| compound | space group | system | functional | remark | result | observed |
|---|---|---|---|---|---|---|
| Cd3SeTe2 | P-3m1 | - | r2SCAN | doubtful: it includes the strain energy of another functional's geometry | formation energy -0.5 eV per atom | - |
| La2CCl2 | P-3m1 | - | TASK | - | mean electron effective mass 0.66 electron masses | - |
| ZrTi2PtSi4 | Pm | +1.6% biaxial strain in the (001) plane | r2SCAN+rVV10 | - | density of states within about 0.2 eV of the Fermi level 0.480 states/eV per atom | - |
| delta-AuSn | P63/mmc | - | PBEsol | - | density of states within about 0.2 eV of the Fermi level 0.328 states/eV per atom; mean Fermi velocity 11.53 10⁵ m/s | - |
| Cu3P | Pm-3m | - | HSE06 | doubtful: the cell is unstable against strain in DFT | elastic constant C11 159.9 GPa; elastic constant C12 9.69 GPa; elastic constant C44 -1.03 GPa | - |
| Co4RuSi5 | P4/m | - | SevenNet-l3i5 (machine-learned potential) | doubtful: it relaxed to a cell whose proportions differ from the given one's by over 8% | volume 11 Å³ per atom | - |
| IrNiCu3Al5 | Cm | - | PET-OMat-S (machine-learned potential) | without LO-TO splitting | highest zone-center phonon frequency 395 cm⁻¹ | - |
| In3AlSb3P | P3m1 | - | r2SCAN | - | formation energy -0.2 eV per atom | - |
| Gd4PtHg2Ga | Pmmm | -2.25% uniaxial deformation along [010], cell otherwise fixed | r2SCAN | - | net magnetic moment 3.7 μB per atom | - |
| Co3Ni3Sn2 | R3m | - | PBEsol | - | volume 13 Å³ per atom | - |
| Cr2Ni2C | R-3m | - | LAK | doubtful: it includes the strain energy of another functional's geometry | formation energy 0.4 eV per atom | - |
| CaCdCu4O6 | Pmm2 | biaxially strained by +0.5% in the (001) plane | PBEsol | - | reflectance at 589 nm 25.97 %; refractive index at 589 nm 1.896; extinction coefficient at 589 nm 1.363; refractive index at 193 nm 1.759; extinction coefficient at 193 nm 1.077 | - |
| Ti2V3Mo | R-3m | - | HSEsol | - | bulk modulus 193 GPa | - |
| Pt4Ni3Sn | I4/mmm | alternating spin-up and spin-down (110) planes | optPBE-vdW | - | density of states within about 0.4 eV of the Fermi level 1.324 states/eV per atom; largest spin moment on one atom 0.311 μB | - |
| Zn2SnGeO6 | R3 | - | LDA | - | hole mass (harmonic mean over directions) 2.690 m_e | - |
| cubic perovskite TlMnF3 | - | - | SCAN | - | net magnetic moment 0.0 μB per atom | - |
| TaVIr2 | P4/mmm | ordered P4/mmm structure with 0% unlike-atom pairs | PBEsol | - | density of states within about 0.4 eV of the Fermi level 0.871 states/eV per atom | - |
| Sn2GeSSe5 | P3m1 | - | revTPSS | doubtful: the gap is so narrow that the bands may be crossed or inverted | calculated smallest direct gap 0.492 eV | - |
| Al7P2As3N2 | R3m | - | GFN1-xTB (tight binding) | - | volume 19 Å³ per atom | - |
| La8P3NS3 | R-3m | +2% biaxial strain in (10-10), no Poisson relaxation | PBEsol | - | mean distance to the nearest neighbour 2.811 Å; shortest distance from S to its first shell of neighbours 2.945 Å; longest distance from S to its first shell of neighbours 2.999 Å | - |
| 8H-SiC | - | -2.4% biaxial strain in (11-20), no Poisson relaxation | mBJ | - | hole mass (harmonic mean over directions) 0.602 m_e | unstrained SiC (α, P63mc): hole mass 1 m_e (weighted average) |
| Ag2ZnSiSe2Te2 | C2 | - | BEEF-vdW | - | volume 28 Å³ per atom | - |
| CsK2TlCl4 | P2/m | - | PBEsol0 | - | calculated smallest direct gap 5.677 eV; median energy of the optical transitions 10.81 eV | - |
| PbCdSe2 | P6_3mc | -3% uniaxial strain parallel to [11-20] | r2SCAN | - | volume 30 Å³ per atom | - |
| ScPd2Ga7 | I4/mmm | - | SevenNet-0 (machine-learned potential) | - | bulk modulus 82 GPa | - |
| Na4HgP2 | R-3m | - | vdW-DF-cx | - | volume 26 Å³ per atom | volume 26.32 Å³/atom (diffraction) |
| AuAgSn4 | Fd-3m | - | PBEsol | - | volume 25 Å³ per atom | - |
| BiSbSe3 | Cm | - | MACE-MPA-0 (machine-learned potential) | - | bulk modulus 17 GPa | - |
| Ru2FeAl | Fm-3m | biaxially strained by -0.8% in the (110) plane | PBEsol+DMFT | not the ground state | calculated band gap 0.0 eV | - |
| Ga4Y3N7 | R3m | - | PBEsol | - | volume 12 Å³ per atom | - |
| TiPtAg2 | P2_1/m | - | PET-OMat-S (machine-learned potential) | - | volume 17 Å³ per atom | - |
| ordered CdSe0.2Te0.8 | I-4m2 | - | WC | doubtful: it includes the strain energy of another functional's geometry | formation energy -0.4 eV per atom | - |